FePd2Ni6 (C2/m) was studied in AM05, where its density of electronic states g(E) within roughly 0.2 eV on either side of the Fermi level equals 1.170 states/eV per atom, its DOS spin polarization near EF equals -70.96 % and its highest spin magnetic moment among all atomic sites equals 2.888 μB.

rhombohedral In1 Sc1 Te2 (R-3m) was studied in LDA (VWN), where its density of electronic states g(E) within roughly 0.2 eV on either side of the Fermi level equals 0.239 states/eV per atom and its ⟨vF⟩ equals 2.585 10⁵ m/s.

Within DFT (r2SCAN), AlPt2Cu5 (C2/m) is found to have a density of electronic states g(E) within roughly 0.2 eV on either side of the Fermi level of 0.303 states/eV per atom.

monoclinic Co4 Ni3 Pt1 (C2/m) was studied in mBEEF, where its density of electronic states g(E) within roughly 0.2 eV on either side of the Fermi level equals 1.014 states/eV per atom, its DOS spin polarization near EF equals -70.29 % and its highest spin magnetic moment among all atomic sites equals 1.963 μB.

triclinic Ba2 Bi1 Hf1 O6 (P-1) was studied in DFT (PBEsol), where its density of electronic states g(E) within roughly 0.2 eV on either side of the Fermi level equals 0.246 states/eV per atom.

Within DFT (r2SCAN), Ni3In2Se2 (R-3m) (+2% biaxial strain in the (0001) plane, other dimensions held) is found to have a density of electronic states g(E) within roughly 0.2 eV on either side of the Fermi level of 0.518 states/eV per atom, a ΔE vs. the undeformed cell of 6.928 meV/atom and an average of the two in-plane principal stresses (tension taken as positive) of 3.247 GPa.

Within DFT (r2SCAN), Cu3Ge (Pm-3m) (+1.5% shear strain between [001] and [110]) is found to have a density of electronic states g(E) within roughly 0.2 eV on either side of the Fermi level of 0.296 states/eV per atom, a ⟨vF⟩ of 10.34 10⁵ m/s, a ΔE vs. the undeformed cell of 0.610 meV/atom and a σ_shear of 1.045 GPa.

Within DFT (PBEsol), HgGa6Al (P4/mmm) (at 10 GPa) (remark: doubtful) is found to have a density of electronic states g(E) within roughly 0.2 eV on either side of the Fermi level of 0.306 states/eV per atom.

orthorhombic Co1 Ni2 Pt3 V3 (Imm2) was studied in DFT (PBEsol), where its density of electronic states g(E) within roughly 0.2 eV on either side of the Fermi level equals 1.450 states/eV per atom.

cubic Co4 Cu1 Zr1 (F-43m) (spins parallel) was studied in DFT (LDA), where its density of electronic states g(E) within roughly 0.2 eV on either side of the Fermi level equals 1.531 states/eV per atom, its DOS spin polarization near EF equals -51.88 % and its highest spin magnetic moment among all atomic sites equals 0.846 μB.

Within SOGGA, orthorhombic Pt3 V1 (Pmmn) (on the lattice of NbPt3) is found to have a density of electronic states g(E) within roughly 0.2 eV on either side of the Fermi level of 0.957 states/eV per atom.

Within TM, delta-Pd2Al3 (-1% uniaxial strain along [1-100]) is found to have a density of electronic states g(E) within roughly 0.2 eV on either side of the Fermi level of 0.239 states/eV per atom.

full-Heusler MnCo2Al (+0.75% biaxial strain in the (001) plane) was studied in PBEsol+SOC, where its density of electronic states g(E) within roughly 0.2 eV on either side of the Fermi level equals 0.540 states/eV per atom, its highest spin magnetic moment among all atomic sites equals 2.613 μB and its maximum absolute site-resolved orbital moment m_orb equals 0.015 μB.

monoclinic Ag2 Ba2 S1 Se4 Ti1 (Cm) (on the lattice of Ba2Ag2ZrSe4S) was studied in DFT (r2SCAN), where its density of electronic states g(E) within roughly 0.2 eV on either side of the Fermi level equals 0.082 states/eV per atom.

Within WC, tetragonal Cu1 Hf1 Zr1 (P4/nmm) is found to have a density of electronic states g(E) within roughly 0.2 eV on either side of the Fermi level of 0.598 states/eV per atom.

Within DFT (r2SCAN), B2 NiAl (Pm-3m) is found to have a density of electronic states g(E) within roughly 0.2 eV on either side of the Fermi level of 0.404 states/eV per atom, a ⟨vF⟩ of 7.499 10⁵ m/s, a polycrystalline shear modulus in the Voigt-Reuss-Hill approximation of 84.19 GPa, a Young's modulus (Voigt–Reuss–Hill average) of 219.2 GPa, an energy relative to the CuPt-type phase of -275.1 meV/atom and a polycrystalline shear wave velocity of 3.724 km/s. In the lab, it shows a shear modulus of 76 GPa and a Young's modulus of 206 GPa (B2).